When rhombohedral Pb₃HgSnS₅ [R3m] is calculated with DFT-r2SCAN, the directionally averaged hole effective mass (harmonic mean) is 0.367 m0.
When monoclinic MoO₂ [C2/m] is calculated with BLYP (remark: doubtful: it includes the strain energy of another functional's geometry), the formation enthalpy is -1.91 eV atom⁻¹. In the lab, MoO2 (monoclinic, P21/c) shows a formation enthalpy of -589 kJ/mol.
We ran optB86b-vdW on tetragonal CrRuPd₆ [P4/mmm] (remark: doubtful) and found that its magnetic moment is 0.58 Bohr magnetons per atom.
When tetragonal CaIn₂As [P4/mmm] is calculated with PET-MAD-S 1.6 (machine-learned potential), the bulk modulus K is 41 GPa.
We ran DFT-HSE06 on tetragonal Cr₂NiAu [P4/mmm] and found that its electronic density of states near the Fermi level (within about 0.4 eV) is 0.483 states/eV per atom, its DOS spin polarization near EF is -15.40 % and its maximum atom-resolved spin moment is 3.532 μ_B.
We ran DFT-HSE06 on Gd6GeTe3Se2 [C2/m] (remark: not the ground state) and found that its formation enthalpy is -1.64 eV atom⁻¹.
We ran r2SCAN+rVV10 on tetragonal CHN [I4mm] (at 4 GPa) and found that its volume is 9.8 A^3/atom.
We ran DFT-HSE06 on rhombohedral Hf₂GaAl₃ [R3̄m] (remark: doubtful) and found that its electronic density of states near the Fermi level (within about 0.2 eV) is 0.168 states/eV per atom.
When In7PBi4Sb2 [R3m] is calculated with DFT-r2SCAN (remark: doubtful: it includes the strain energy of another functional's geometry), the formation enthalpy is -0.12 eV atom⁻¹.
When tetragonal LuNiGa₅ [P4/mmm] ((001)-plane biaxial strain: +4.5%) is calculated with DFT-PBEsol, the electronic density of states near the Fermi level (within about 0.2 eV) is 0.393 states/eV per atom, the E_strained − E_unstrained is 32.77 meV atom⁻¹ and the average in-plane stress (σxx + σyy)/2 (tensile > 0) is 6.620 GPa.
When cubic MoMn₃Se₄ [P4̄3m] is calculated with SOGGA (remark: doubtful), the magnetic moment is 1.13 Bohr magnetons per atom.
We ran WC on rhombohedral CaBi₂TiO₆ [R3] (P = 16 GPa) and found that its computed lowest direct band-gap energy E_dir is 2.697 eV.
When BaZn2As2 [P-3m1] (-1% biaxial strain in the (0001) plane) is calculated with DFT-r2SCAN, the volume is 23.8 A^3/atom. Experimentally, unstrained BaZn2As2 (Pnma) has a volume of 23.19 Å³/atom (diffraction).
We ran mBEEF on Zr6FeGaSn [P-6] (-1% biaxial strain in the (0001) plane) and found that its electronic density of states near the Fermi level (within about 0.2 eV) is 1.088 states/eV per atom, its E_strained − E_unstrained is 2.636 meV atom⁻¹ and its average in-plane stress (σxx + σyy)/2 (tensile > 0) is -2.068 GPa.
When tetragonal TiIr (+5.4% [001]/[100] shear strain) is calculated with DFT-HSE06, the electronic density of states near the Fermi level (within about 0.2 eV) is 0.592 states/eV per atom, the mean Fermi speed is 5.716 10⁵ m/s, the E_strained − E_unstrained is 10.68 meV atom⁻¹ and the shear stress component is 4.508 GPa.
When tetragonal Ag₆PNbS₈ [P4̄m2] is calculated with DFT-HSE06, the lattice parameter a is 8.869 angstrom, the cell parameter along the c axis is 6.285 angstrom, the ρ is 3.452 g cm⁻³ and the mean nearest-neighbour distance is 2.324 angstrom.